Computed values

PbFeU6O16 [Fm-3m] | r2SCAN+U+rVV10 | volume: 12.8 Å³ per atom
YAu₂ [I4/mmm, no. 139] | r²SCAN | volume: 20.9 Å³ per atom
Ba2AuBi [Fm-3m], no spin | r2SCAN+rVV10 | density: 7.97 g/cm³ | cohesive energy: 3.73 eV/atom
MnTc2O4 [Fd-3m] | r2SCAN+U | density: 6.40 g/cm³ | energy above competing phases: 181 meV/atom | states at Fermi level: 0.39 per eV per atom
TiMoGe [Pnma, no. 62] | r²SCAN | energy of formation: -0.51 eV per atom
C3H3S2Br [Cmcm] | r2SCAN+D4 | volume: 16.0 Å³ per atom
CsCuCoF₇ [Pc, no. 7] | r2SCAN+U | net moment: 0.00 μB per atom
Li₂ThN₂ [P3̄m1, no. 164], gap: HSE06, wavelength: 589, thickness: 500 | an independent-particle absorption spectrum (r2SCAN, shifted to HSE06's gap) | calculated height of the onset of absorption above the band gap: 0.31 eV | spread of the onset of absorption between polarisations: 0.19 eV | absorption coefficient at 589 nm: 0.00 per μm | limiting solar efficiency of a film 500 nm thick: 1.0 % | refractive index at 589 nm: 2.54 | birefringence at 589 nm: 0.272
K₂Be₂O₃ [P2₁/c, no. 14] | r²SCAN | net moment: 0.00 μB per atom
NiMoO(PO₄) [C2/c, no. 15] | r²SCAN | calculated band gap: 1.00 eV
TiMnRh₂ [P4/mmm, no. 123] | r²SCAN | calculated band gap: 0.00 eV
Mn₂FeO₃ [C2/m, no. 12], start: HSE06 | DFT (HSE06) | band gap of the HSE06 run from which G0W0 starts: 2.15 eV
PdPtI₄ [P1̄, no. 2] | optB86b-vdW | energy of formation: -0.11 eV per atom
Gd2CO [I41/amd] | r²SCAN | largest atomic moment: 6.93 μB | magnetisation: 2.56 T | size of the spin polarisation at Fermi level: 74 % | lead of parallel spins over the best other order: 9 meV per magnetic atom
Cs2LiInF6 [P-3m1] | HSE | calculated least direct gap: 7.82 eV
Mn2CoNi [Pm-3m] | r²SCAN | largest atomic moment: 3.40 μB | magnetisation: 2.20 T | size of the spin polarisation at Fermi level: 83 % | lead of parallel spins over the best other order: 158 meV per magnetic atom
Cs₂Au₂Sb [P3̄m1, no. 164] | r²SCAN | density: 6.53 g/cm³ | energy above competing phases: 36 meV/atom | cohesive energy: 2.66 eV/atom
Tl₃CoF₆ [R3̄m, no. 166] | r2SCAN+U | volume: 18.9 Å³ per atom
VSbO₄ [I4₁md, no. 109] | r2SCANh | band gap by r2SCANh: 1.36 eV | excess of the least direct gap over the band gap by r2SCANh: 0.61 eV
cubic PbTiO₃ | r2SCANh | net moment: 0.00 μB per atom
Li6AsI3 [P63mc] | r2SCAN+D4 | density: 3.19 g/cm³
CsNaMoO₄ [Cc, no. 9] | r2SCANh | calculated band gap: 6.11 eV
KVF₃ [P1̄, no. 2] | GGA-PBE | volume: 17.1 Å³ per atom [experiment: KVF3 (Pm-3m): volume 14.10 Å³/atom (diffraction)]
LaPrFe2O6 [Pmc21] | r2SCAN+U | bulk modulus: 178 GPa